Calculated properties

optPBE-vdW gives a vanadium substitutional on Zn in rock-salt ZnO (Fm-3m) (3.7% V) (remark: doubtful: the moment doesn't fit the electron count, so bands are partly filled on this k-mesh) a computed max. energy gap near EF of 0.869 eV and a computed gap between the highest occupied and lowest unoccupied levels of 0.000 eV. When undoped ZnO (phase not stated) is measured, the band gap is 3.37 eV (bulk literature value).
r2SCAN+SOC gives a neutral Hf-on-Zr antisite in HfZr2TiSi8 (Amm2) (36-atom cell, from the pure elements) (remark: doubtful: it includes the strain energy of another functional's geometry) a formation enthalpy of 0.31 eV.
r2SCAN+D3(BJ) gives the (110) K2GeF6 surface (Fm-3m) (5.8 Å film) a specific surface energy of 0.28 J m⁻².
AM05 gives the (010) surface of YTaN2O (Pmc21) (18.4 Å film) a computed band-gap energy of 2.20 eV. In experiments on bulk YTaN2O (alloy, Pnma), the band gap is 2.1 eV (diffuse reflectance).
r²SCAN predicts that the (100) surface of RbNa2NiO2 (I4/mmm) (9.3 Å film) has an E_vac − E_VBM of 1.99 eV.
r²SCAN predicts that a W substitutional on Nb (site 2 of 2) in Ti2HfNb2C5 (R3m) (1 in 8) has a density of states within about 0.4 eV of the Fermi energy of 0.265 states/eV per atom.
HISS gives the (100) TbRu2P2 surface (I4/mmm) (4.0 Å film) (remark: doubtful) a density of states within about 0.2 eV of the Fermi energy of 0.341 states/eV per atom, a spin polarization near EF of 7.41 % and a highest spin moment of any atom of 6.071 μB.
r2SCAN+SOC predicts that Pt4CuAl3 (Fmmm) has a density of states within about 0.2 eV of the Fermi energy of 0.202 states/eV per atom.
SG4 predicts that the (11-20) PtCu4Ga surface (P-3m1) (8.3 Å film) has a density of states within about 0.2 eV of the Fermi energy of 0.351 states/eV per atom.
r2SCAN+D3(BJ) predicts that a Bi substitutional on P in HgAsP (P3m1) (1 in 9) has a computed gap between the highest occupied and lowest unoccupied levels of 0.042 eV.
optB88-vdW gives Sr3YPd4 (Cm) (remark: doubtful: it includes the strain energy of another functional's geometry) a formation energy of -0.80 eV atom⁻¹.
GGA-PBEsol gives BaSrMgH6 (P3m1) a formation energy of -0.49 eV atom⁻¹.
SG4 predicts that Pd substituting for Rh in V4Rh4Co (I4/mmm) (1 in 12) has a density of states within about 0.4 eV of the Fermi energy of 1.112 states/eV per atom.
GGA-PBEsol predicts that the (101) surface of Ti3Fe2Al (P4/mmm) (11.1 Å film) has a WF of 3.90 eV.
r2SCAN50 predicts that K2Pb2Ge2O7 (P-3) has a computed band-gap energy of 6.67 eV.
r²SCAN gives the (110) Fe3CoNi surface (P4mm) (3.5 Å film) (remark: doubtful) a spin polarization near EF of -70.63 %.